Simulation summary

* orthorhombic CsRbO₂C₂N₂ in No. 28: r2SCAN meta-GGA calculated bandgap 5.18 eV
* hexagonal CaPb₄P₃O₁₃H in No. 173: HSE06 hybrid DFT calculated smallest direct gap 5.39 eV, calculated E_gap with SO coupling 4.81 eV
* rhombohedral Cr2S3 in R-3: r2SCAN+rVV10 electron density-of-states effective mass 1.17 m_0, effective electron mass m_n* in the direction of lowest mass 0.60 m_0, effective electron mass m_n* in the direction of largest mass 1.63 m_0, energy separation to the next conduction band at the CBM 0.00 eV, hole DOS mass 1.09 m_0, smallest principal effective mass of holes 1.00 m_0
* monoclinic CsP₂ in No. 11: r2SCAN meta-GGA heat of formation -0.51 eV atom⁻¹
* C14 Laves phase Tc₂Sc: PBEsol with the coupling to phonons γ 21.66 mJ/(mol K²)
* Mg3BN3 in P63/mmc: r2SCAN meta-GGA volume 12.4 Å^3/atom; vs experiment: volume 12.46 Å³/atom (diffraction)
* TcRuAl2 in Fm-3m, wavelength: 633, thickness: 10: DFT (PBEsol) colour coordinate a* 31, b* 25, C* (CIE L*C*h) 40, solar-weighted absorptance of a planar surface 25 %, visible light transmittance of a film 10 nm thick 70 %, spectral width of the hyperbolic region 0.00 eV
* Y4ZrIn3 in P-31m: r2SCAN meta-GGA volume 28.0 Å^3/atom